First-principles data

Ru₅Pt [P-62m, No. 189] was studied in GGA-PBEsol, where its resistivity at 300 K equals 15.9 μΩ cm.

MgPt2In [P4/mmm] was studied in GGA-PBEsol, where its resistivity at 300 K equals 3.7 μΩ cm.

Within r²SCAN, tantalum arsenide [Immm, No. 71] (at the lattice parameters of TaSi) is found to have a resistivity at 300 K of 40.6 μΩ cm. When unstrained TaAs (I41md) is measured, the resistivity is 35 μΩ cm (single crystal, 300 K).

ScZr₂N [Cmmm, No. 65] was studied in GGA-PBEsol, where its resistivity at 300 K equals 22.1 μΩ cm.

Ta₆CN₂ [P-31m, No. 162] was studied in GGA-PBEsol, where its resistivity at 300 K equals 25.3 μΩ cm.

MoRuNi₂ [I-4m2, No. 119] was studied in GGA-PBEsol, where its resistivity at 300 K equals 23.7 μΩ cm.

Rh3Sn [P63/mmc] was studied in GGA-PBEsol, where its resistivity at 300 K equals 29.5 μΩ cm.

HfRh₂Zn [Pmmm, No. 47] (at the lattice parameters of TaRh₂Zn) was studied in GGA-PBEsol, where its resistivity at 300 K equals 7.7 μΩ cm.

Y₂CuTe [R3m, No. 160] (at the lattice parameters of Y₂PdTe) was studied in GGA-PBEsol, where its resistivity at 300 K equals 93.4 μΩ cm.

BaZnCu [P-6m2] was studied in GGA-PBEsol, where its resistivity at 300 K equals 20.9 μΩ cm.

ZrVMo [Imma] was studied in r²SCAN, where its resistivity at 300 K equals 38.4 μΩ cm.

inverse perovskite La₃InO was studied in GGA-PBEsol, where its resistivity at 300 K equals 21.4 μΩ cm.

Within r²SCAN, LaZrNi4Ga2 [P-6m2] is found to have a resistivity at 300 K of 40.5 μΩ cm.

tantalum [Im-3m, No. 229] (+2.4% strain along [111], no Poisson relaxation) was studied in r²SCAN, where its resistivity at 300 K equals 16.4 μΩ cm. In the lab, unstrained Ta (body-centered cubic, Im-3m) shows a resistivity of 13.5 μΩ cm (293 K).

Ta5NbN6 [Imm2] was studied in r²SCAN, where its resistivity at 300 K equals 11.8 μΩ cm.

Within r²SCAN, Mg₇In [Fm-3m, No. 225] is found to have a resistivity at 300 K of 5.6 μΩ cm.

Ca3AlN [Pm-3m] (on the lattice of Ca3GaN) was studied in GGA-PBEsol, where its resistivity at 300 K equals 31.5 μΩ cm.

Within GGA-PBEsol, YNiAl5 [P4/mmm] is found to have a resistivity at 300 K of 10.8 μΩ cm.

Within GGA-PBEsol, TiWSi₄ [F222, No. 22] is found to have a resistivity at 300 K of 23.4 μΩ cm.

ScRhPtPd [Pmmm, No. 47] was studied in GGA-PBEsol, where its resistivity at 300 K equals 15.6 μΩ cm.

Hf₄ZrCu [P4/mmm, No. 123] was studied in r²SCAN, where its resistivity at 300 K equals 64.2 μΩ cm.

Within r²SCAN, WMoGeSi₃ [P4/mmm, No. 123] is found to have a resistivity at 300 K of 15.0 μΩ cm.

Within GGA-PBEsol, ZnCu7 [Fm-3m] is found to have a resistivity at 300 K of 2.6 μΩ cm.

Within GGA-PBEsol, MoIrGeSi [Cmmm, No. 65] is found to have a resistivity at 300 K of 24.7 μΩ cm.